Calculated properties

Q: What does PBE+D3(BJ) give for GaInSSe (R3m) ((0001) biaxial strain, ε = -1.6%)?
A: The unit cell dimension a is 3.759 Å, the cell parameter along the c axis is 24.24 Å, the mass per unit volume is 4.966 g/cm3, the avg. NN distance r_NN is 2.491 Å, the smallest first-neighbour distance of sulfur is 2.511 Å and the longest S bond length in the first coordination shell is 2.511 Å.

Q: What does PBEsol give for C14 Mn2Ta ((0001) biaxial strain, ε = -1.6%)?
A: The unit cell dimension a is 4.671 Å, the cell parameter along the c axis is 7.918 Å, the mass per unit volume is 12.91 g/cm3, the avg. NN distance r_NN is 2.450 Å, the smallest first-neighbour distance of manganese is 2.265 Å and the longest Mn bond length in the first coordination shell is 2.418 Å.
Experiment gives unstrained Mn2Ta (MgZn2 type (C14), P63/mmc) a = 4.86, c = 7.94 Å.

Task: estimate the PBEsol result for ordered Cd0.5Zn0.5O (P3m1).
Answer: unit cell dimension a 3.384 Å, cell parameter along the c axis 11.25 Å, mass per unit volume 6.243 g/cm3 and avg. NN distance r_NN 2.040 Å

Q: What does PBEsol give for Al2NiCo (P4/mmm) (under an applied pressure of 4.5 GPa)?
A: The unit cell dimension a is 2.801 Å, the cell parameter along the c axis is 5.727 Å, the mass per unit volume is 6.342 g/cm3, the avg. NN distance r_NN is 2.438 Å, the smallest first-neighbour distance of nickel is 2.456 Å and the longest Ni bond length in the first coordination shell is 2.456 Å.

Task: estimate the PBEsol result for monoclinic H2CdO2 (+1% [100] uniaxial strain).
Answer: unit cell dimension a 6.643 Å, unit-cell edge length b 10.02 Å, cell parameter along the c axis 3.435 Å, mass per unit volume 4.939 g/cm3, avg. NN distance r_NN 1.250 Å and smallest first-neighbour distance of oxygen 0.986 Å
When H2CdO2 (Cm) is measured, b = 10.223 Å (X-ray diffraction, on the paper's own axes). When unstrained H2CdO2 (γ, Cm) is measured, the density is 4814 kg/m³, or 4.814 g/cm³ (293 K).

Task: estimate the PBEsol result for Hf2ZrTiN4 (P2/m).
Answer: unit cell dimension a 5.445 Å, unit-cell edge length b 3.153 Å, cell parameter along the c axis 5.450 Å, mass per unit volume 10.40 g/cm3, avg. NN distance r_NN 2.213 Å and lattice parameter β (conventional cell) 109.6 °

Q: What does r2SCAN give for NiSe (P42/mmc) (-1.5% [001] uniaxial strain)?
A: The unit cell dimension a is 3.517 Å, the cell parameter along the c axis is 5.978 Å, the mass per unit volume is 6.182 g/cm3, the avg. NN distance r_NN is 2.308 Å, the smallest first-neighbour distance of nickel is 2.308 Å and the longest Ni bond length in the first coordination shell is 2.308 Å.
Measurements on unstrained NiSe (phase not stated) find a density of 7.2 g/cm³ (300 K).

Q: What does PBE+U give for NiScNa2F7 (Imma)?
A: The unit cell dimension a is 7.423 Å, the unit-cell edge length b is 10.58 Å and the cell parameter along the c axis is 7.635 Å.
As measured, NiScNa2F7 (Imma) has a = 7.312, b = 10.328, c = 7.478 Å (powder, on the paper's own axes).

Q: What does r2SCAN give for ScPb2TaO6 (Amm2)?
A: The unit cell dimension a is 8.122 Å, the unit-cell edge length b is 5.807 Å, the cell parameter along the c axis is 5.887 Å, the mass per unit volume is 8.807 g/cm3 and the avg. NN distance r_NN is 2.044 Å.

Task: estimate the PBE result for Mn2Tb3C6 (P63/m).
Answer: unit cell dimension a 8.116 Å and cell parameter along the c axis 4.994 Å
Experimentally, Mn2Tb3C6 (P63/m) has a = 8.105 Å (single crystal, single-crystal X-ray diffraction).

Task: estimate the PBE+D3(BJ) result for cinnabar-type HgSe (P3221) ((0001) biaxial strain, ε = +1.5%).
Answer: unit cell dimension a 4.345 Å, cell parameter along the c axis 9.653 Å, mass per unit volume 8.826 g/cm3, avg. NN distance r_NN 2.548 Å, smallest first-neighbour distance of mercury 2.548 Å and longest Hg bond length in the first coordination shell 2.548 Å
Experiment gives unstrained HgSe (F-43m) a density of 8.26 g/cm³ (298 K).

Q: What does PBE give for HfZr2TiO8 (Pmm2)?
A: The unit cell dimension a is 3.562 Å, the unit-cell edge length b is 3.566 Å, the cell parameter along the c axis is 10.51 Å, the mass per unit volume is 6.676 g/cm3 and the avg. NN distance r_NN is 2.032 Å.